Computed values

Task: estimate the HISS result for Rb4K2Fe2O5 (Cm).
Answer: calculated widest DOS gap near the Fermi level E_F 3.470 eV, calculated energy separation between the highest filled and lowest empty states 3.470 eV and largest local spin magnetic moment μ_spin 3.360 μB

Q: What does HSE give for a neutral Sc-on-Bi antisite defect in a sheet of ScBiTe3 (35-atom cell)?
A: The calculated widest DOS gap near the Fermi level E_F is 1.912 eV and the calculated energy separation between the highest filled and lowest empty states is 1.912 eV.

Q: What does HSE give for Sr4P2ClBr (P2/m)?
A: The calculated widest DOS gap near the Fermi level E_F is 2.293 eV and the calculated energy separation between the highest filled and lowest empty states is 2.293 eV.

Q: What does MS0 give for Cr4CoGaS8 (F-43m)?
A: The calculated widest DOS gap near the Fermi level E_F is 0.268 eV and the calculated energy separation between the highest filled and lowest empty states is 0.078 eV.

Task: estimate the r2SCAN+rVV10 result for Rh on the P site (site 1 of 5) in beryllium diphosphide (C2/c) (1 in 16).
Answer: calculated widest DOS gap near the Fermi level E_F 0.870 eV and calculated energy separation between the highest filled and lowest empty states 0.870 eV

Task: estimate the r²SCAN result for a neutral Al vacancy (site 5 of 7) in Al7P5As2 (R3m) (56-atom cell) (remark: doubtful: the moment doesn't fit the electron count, so bands are partly filled on this k-mesh).
Answer: calculated widest DOS gap near the Fermi level E_F 1.159 eV and calculated energy separation between the highest filled and lowest empty states 0.000 eV

Q: What does HSE give for Ag on the Si site in HfGe2SiO8 (Pm) (1 in 4)?
A: The calculated widest DOS gap near the Fermi level E_F is 1.818 eV, the calculated energy separation between the highest filled and lowest empty states is 1.662 eV, the net μ_spin per cell is 1 μB and the largest local spin magnetic moment μ_spin is 0.293 μB.

Q: What does SOGGA give for I on the Te site in NaGaTe2 (I-42d) (1 in 16) (remark: doubtful: it relaxed to a cell whose proportions differ from the given one's by over 8%)?
A: The calculated widest DOS gap near the Fermi level E_F is 1.050 eV and the calculated energy separation between the highest filled and lowest empty states is 0.000 eV.

In experiments on undoped Al2SiO5 (Pnma), the band gap is 9.1 eV (single crystal, XPS valence edge plus core-level electron energy loss onset).
Task: estimate the RS-DDH result for S substituting for O (next to 1 Si) in sillimanite (Al2SiO5) (Pnma) (1 in 20).
Answer: calculated widest DOS gap near the Fermi level E_F 7.498 eV and calculated energy separation between the highest filled and lowest empty states 7.498 eV

Q: What does r²SCAN give for a neutral Ge-on-Nb antisite in ScGeNbO6 (P42nm) (36-atom cell) (remark: doubtful: the moment doesn't fit the electron count, so bands are partly filled on this k-mesh)?
A: The calculated widest DOS gap near the Fermi level E_F is 2.427 eV and the calculated energy separation between the highest filled and lowest empty states is 0.000 eV.

Q: What does CAM-B3LYP give for a neutral Na monovacancy (16-fold site) in Na6CoSe4 (P63mc) (44-atom cell)?
A: The calculated widest DOS gap near the Fermi level E_F is 3.012 eV, the calculated energy separation between the highest filled and lowest empty states is 0.859 eV, the net μ_spin per cell is 11 μB and the largest local spin magnetic moment μ_spin is 2.559 μB.

Task: estimate the r2SCAN+rVV10 result for Pb2AlTaO6 (Fm-3m).
Answer: calculated widest DOS gap near the Fermi level E_F 3.164 eV and calculated energy separation between the highest filled and lowest empty states 3.164 eV

Task: estimate the N12 result for a neutral H interstitial in SrPdF6 (R-3) (32-atom cell).
Answer: calculated widest DOS gap near the Fermi level E_F 0.629 eV and calculated energy separation between the highest filled and lowest empty states 0.629 eV

Measurements on Ba2WO5 (Pnma) find a band gap of 3.9 eV (powder, UV-vis diffuse reflectance).
Q: What does M05-2X give for Ba2WO5 (Pnma)?
A: The calculated widest DOS gap near the Fermi level E_F is 7.598 eV and the calculated energy separation between the highest filled and lowest empty states is 7.598 eV.

Q: What does HSE give for Pb4AsI5 (P-1)?
A: The calculated widest DOS gap near the Fermi level E_F is 1.247 eV and the calculated energy separation between the highest filled and lowest empty states is 1.247 eV.

Q: What does LAK give for a neutral Na monovacancy in NaAg3HfS4 (P-43m) (36-atom cell)?
A: The calculated widest DOS gap near the Fermi level E_F is 1.994 eV and the calculated energy separation between the highest filled and lowest empty states is 0.000 eV.

Task: estimate the DD-RSH-CAM result for LiNbCoAl (F-43m).
Answer: calculated widest DOS gap near the Fermi level E_F 0.548 eV and calculated energy separation between the highest filled and lowest empty states 0.548 eV

In the lab, undoped SnS2 (CdI2 type, P-3m1) shows a band gap of 2.21 eV (indirect, optical absorption).
Task: estimate the MGGAC result for Ge on the Sn site in stannic sulfide (Fd-3m) (1 in 16).
Answer: calculated widest DOS gap near the Fermi level E_F 2.004 eV and calculated energy separation between the highest filled and lowest empty states 2.004 eV

Q: What does HSE give for Ge on the Ta site in Li7TaO6 (R3) (1 in 4)?
A: The calculated widest DOS gap near the Fermi level E_F is 5.128 eV, the calculated energy separation between the highest filled and lowest empty states is 0.703 eV, the net μ_spin per cell is 1 μB and the largest local spin magnetic moment μ_spin is 0.197 μB.

Task: estimate the GGA-PBEsol result for SrTl2SnCl6 (R3).
Answer: calculated widest DOS gap near the Fermi level E_F 3.286 eV and calculated energy separation between the highest filled and lowest empty states 3.286 eV

Task: estimate the vdW-DF2 result for Hg6SSe5 (C2).
Answer: calculated widest DOS gap near the Fermi level E_F 0.883 eV and calculated energy separation between the highest filled and lowest empty states 0.883 eV

Q: What does HSE give for Sc on the Al site (site 3 of 4) in GaAl2N2P (P1) (1 in 8)?
A: The calculated widest DOS gap near the Fermi level E_F is 1.068 eV and the calculated energy separation between the highest filled and lowest empty states is 1.068 eV.

Q: What does HSE give for CdZn2S2Se (Cm)?
A: The calculated widest DOS gap near the Fermi level E_F is 2.301 eV and the calculated energy separation between the highest filled and lowest empty states is 2.301 eV.

Experimentally, CdSe (phase not stated) has a band gap of 1.7 eV (n-type electrode).
Q: What does HSE12s give for CdSe (Fm-3m)?
A: The calculated widest DOS gap near the Fermi level E_F is 0.477 eV and the calculated energy separation between the highest filled and lowest empty states is 0.477 eV.